Simulation summary

Q: What does AK13 give for C8H18N2O4 in C2/m (at 4.5 GPa)?
A: The calculated smallest direct gap is 5.453 eV.

Task: estimate the HSE06 hybrid DFT result for Ag4Hg2SiGeSe4Te4 in C2.
Answer: calculated smallest direct gap 0.947 eV and hole mass (harmonic mean over directions) 0.210 m_e

Q: What does DFT (PBEsol) give for KAsH4 in C2 (on the lattice of RbAsH4)?
A: The calculated smallest direct gap is 2.175 eV.

Task: estimate the OFR2 result for Sc2SeTe2 in R3m.
Answer: calculated smallest direct gap 1.224 eV

Task: estimate the WC+SOC result for B1 CdS (+2.4% biaxial strain in the (111) plane) (remark: doubtful: the gap is so narrow that the bands may be crossed or inverted).
Answer: calculated smallest direct gap 1.154 eV
Measurements on unstrained CdS (P63mc) find a band gap of 2.5 eV (298 K).

Task: estimate the CAM-B3LYP result for CdHg2ZnTe4 in I-4 (-0.8% biaxial strain in the (001) plane).
Answer: calculated smallest direct gap 2.949 eV

Q: What does HSE06+D3(BJ) give for C2H6Zn in P21/c (on the lattice of C2H6Hg)?
A: The calculated smallest direct gap is 5.473 eV.

Task: estimate the DFT-LDA result for Sr4PbS5 in I4/mmm.
Answer: calculated smallest direct gap 1.348 eV

Task: estimate the TPSSh result for RbKLiP in P21/m.
Answer: calculated smallest direct gap 1.682 eV

Task: estimate the HSE06+D3 result for Kr in Im-3m.
Answer: calculated smallest direct gap 8.642 eV and energy relative to the hcp structure 3.82 meV/atom
Experiment gives Kr (Fm-3m) a band gap of 11.6 eV (exciton series limit in absorption and reflection).

Q: What does HSE06+D3 give for Se in Cmcm?
A: The calculated smallest direct gap is 1.633 eV and the median energy of the optical transitions is 3.509 eV.
As measured, Se (P3221) has a smallest direct gap of 1.95 eV (at an unstated temperature).

Q: What does HSE06 hybrid DFT give for In2Ga5P7 in R3m (+3% uniaxial strain along [0001])?
A: The calculated smallest direct gap is 1.548 eV.

Q: What does r2SCAN meta-GGA give for Ca3HfTiO7 in I4mm (at 4 GPa)?
A: The calculated smallest direct gap is 2.617 eV.

Task: estimate the M08-HX result for Ba2ZnUO6 in Fm-3m.
Answer: calculated smallest direct gap 7.415 eV

Task: estimate the DD-PBE0 result for Xe in Fm-3m.
Answer: calculated smallest direct gap 10.12 eV
In the lab, Xe (solid, Fm-3m) shows a band gap of 9.3 eV (55 K).

Task: estimate the HSE06 hybrid DFT result for LiAgSn2Te2F2 in P-4m2.
Answer: calculated smallest direct gap 1.921 eV